Relaxed structures from a DFT study of 2H-MoS2 (P63/mmc) with Tc on 4.17% of the Mo sites (7.7×10²⁰ cm⁻³); bulk layered crystal, periodic array of neutral dopants, at the undoped r2SCAN+rVV10 lattice

They can include metastable forms, forms that only their symmetry keeps from distorting, and reference structures, such as a clean host or a free molecule. Many lattices were held, and may come from another functional.

A doped cell (23 Mo, 48 S and 1 Tc atoms, net moment 0.7 μB), relaxed in r2SCAN+rVV10 on the undoped crystal's lattice:
72
Lattice="0 10.9923 0 -9.5196 5.4962 0 0 0 12.4361" pbc="T T T"
S -3.174 3.665 1.55
S -6.345 9.161 1.55
S 0 9.159 1.55
S -1.572 0.924 1.566
S 0 3.647 1.566
S -6.347 3.666 1.551
S -7.948 6.421 1.566
S -4.762 6.412 1.551
S -1.586 6.411 1.551
S -3.172 9.162 1.551
S -7.934 11.907 1.551
S -4.758 11.908 1.551
Mo -3.18 1.838 3.109
Tc 0 1.832 3.109
Mo -4.759 4.58 3.109
Mo -1.595 4.583 3.109
Mo -6.34 7.334 3.109
Mo -3.173 7.328 3.109
Mo 0 7.329 3.109
Mo -7.925 10.079 3.109
Mo -4.761 10.076 3.109
Mo -1.585 10.068 3.109
Mo -6.346 12.824 3.109
Mo -7.935 15.564 3.109
S -1.572 0.924 4.652
S 0 3.647 4.652
S -6.347 3.666 4.668
S -3.174 3.665 4.668
S -7.948 6.421 4.652
S -4.762 6.412 4.668
S -1.586 6.411 4.668
S -6.345 9.161 4.668
S -3.172 9.162 4.668
S 0 9.159 4.668
S -7.934 11.907 4.668
S -4.758 11.908 4.668
S -3.172 1.832 7.768
S 0 1.832 7.768
S -7.933 4.581 7.768
S -4.76 4.58 7.769
S -1.586 4.58 7.768
S -6.347 7.328 7.768
S -3.173 7.328 7.769
S 0 7.328 7.769
S -7.934 10.076 7.768
S -4.76 10.076 7.769
S -1.587 10.077 7.768
S -6.346 12.824 7.769
Mo -1.586 0.917 9.327
Mo -6.347 3.664 9.327
Mo -3.173 3.664 9.327
Mo 0 3.663 9.327
Mo -7.934 6.413 9.327
Mo -4.76 6.412 9.327
Mo -1.587 6.412 9.327
Mo -6.347 9.16 9.327
Mo -3.173 9.161 9.327
Mo 0 9.161 9.327
Mo -7.933 11.908 9.327
Mo -4.759 11.909 9.327
S -3.172 1.832 10.886
S 0 1.832 10.886
S -7.933 4.581 10.886
S -4.76 4.58 10.885
S -1.586 4.58 10.886
S -6.347 7.328 10.886
S -3.173 7.328 10.885
S 0 7.328 10.885
S -7.934 10.076 10.886
S -4.76 10.076 10.885
S -1.587 10.077 10.886
S -6.346 12.824 10.885

A doped cell (23 Mo, 48 S and 1 Tc atoms, net moment 1 μB), relaxed in r2SCAN+rVV10 on the undoped crystal's lattice:
72
Lattice="0 10.9923 0 -9.5196 5.4962 0 0 0 12.4361" pbc="T T T"
S -4.748 6.403 1.543
S -6.326 9.166 1.546
S -7.93 11.914 1.543
S -1.62 11.884 1.537
S -6.35 3.678 1.551
S -3.165 3.657 1.553
S -7.957 6.448 1.581
S -1.572 6.394 1.551
S -9.495 9.113 1.581
S -3.17 9.143 1.552
S -4.769 11.911 1.551
S -9.516 14.659 1.553
Tc -0.1 1.768 3.109
Mo -7.935 4.594 3.109
Mo -4.755 4.579 3.109
Mo -1.571 4.563 3.109
Mo -3.164 7.307 3.109
Mo -6.301 7.352 3.109
Mo -7.885 10.095 3.109
Mo -4.752 10.075 3.109
Mo -1.597 10.072 3.109
Mo -9.513 12.821 3.109
Mo -6.355 12.834 3.109
Mo -3.178 12.809 3.109
S -7.957 6.448 4.637
S -9.495 9.113 4.637
S -6.35 3.678 4.667
S -3.165 3.657 4.665
S -4.748 6.403 4.675
S -1.572 6.394 4.667
S -3.17 9.143 4.666
S -6.326 9.166 4.672
S -7.93 11.914 4.675
S -4.769 11.911 4.667
S -1.62 11.884 4.681
S -9.516 14.659 4.665
S -0.007 1.833 7.769
S -4.765 4.581 7.769
S -1.592 4.581 7.768
S -6.353 7.329 7.769
S -3.179 7.329 7.769
S -0.006 7.33 7.769
S -7.939 10.077 7.769
S -4.765 10.078 7.769
S -1.593 10.077 7.769
S -6.353 12.826 7.769
S -3.18 12.825 7.769
S -7.939 15.575 7.768
Mo -3.179 3.665 9.327
Mo -0.006 3.664 9.327
Mo -7.94 6.413 9.327
Mo -4.766 6.413 9.327
Mo -1.592 6.413 9.327
Mo -6.352 9.162 9.327
Mo -3.179 9.161 9.327
Mo -0.006 9.162 9.327
Mo -7.939 11.909 9.327
Mo -4.766 11.91 9.327
Mo -1.593 11.909 9.327
Mo -6.353 14.658 9.327
S -0.007 1.833 10.885
S -4.765 4.581 10.885
S -1.592 4.581 10.886
S -6.353 7.329 10.885
S -3.179 7.329 10.885
S -0.006 7.33 10.885
S -7.939 10.077 10.885
S -4.765 10.078 10.885
S -1.593 10.077 10.885
S -6.353 12.826 10.885
S -3.18 12.825 10.885
S -7.939 15.575 10.886
